{"formula": "Pt₄B₃", "sg": "No. 15", "xc": "r2SCAN meta-GGA", "magnetic moment per atom [μB/atom]": 0.00}
{"formula": "BaIrSn2", "sg": "Cmcm", "case": "(010) surface, slab: large", "xc": "RPBE", "RPBE adsorption energy of C [eV]": 3.48, "energy of adsorption of CH₃ (GGA-RPBE) [eV]": 0.81, "RPBE ΔΔE_ads (C − CH₃) [eV]": 2.67}
{"formula": "CoTi₂S₄", "sg": "No. 164", "xc": "r2SCAN meta-GGA", "theoretical VBM–CBM gap [eV]": 0.00}
{"formula": "MoB₂ (molybdenum diboride)", "sg": "No. 194", "expt.": "MoB2 (P6/mmm): volume = 8.14 Å³/atom (diffraction)", "xc": "r2SCAN meta-GGA", "volume per atom [Å^3/atom]": 9.5}
{"formula": "BeCN2", "sg": "I-4m2", "xc": "r2SCAN meta-GGA", "density ρ [g/cm3]": 2.15, "formation energy with respect to competing phases [meV per atom]": 57, "energy of cohesion [eV atom⁻¹]": 5.79}
{"formula": "Cs₂Sc₃MgIr₈Al₂Ge₂", "sg": "No. 139", "xc": "r2SCAN+rVV10", "volume per atom [Å^3/atom]": 19.1}
{"formula": "Zr₁₅Ni₁₆Sn₁₄Sb₂", "sg": "No. 8", "xc": "r2SCAN meta-GGA", "largest atom-resolved magnetic moment [μ_B]": 0.29, "saturation magnetisation μ_0M_s [T]": 0.00, "absolute spin polarisation at the Fermi level [%]": 0.00, "energy change from FM to the most stable non-FM ordering [meV per magnetic atom]": -7}
{"formula": "K₂TiO₃ (potassium metatitanate)", "sg": "No. 63", "xc": "r2SCAN meta-GGA", "shear elastic modulus [GPa]": 28, "Young modulus [GPa]": 73}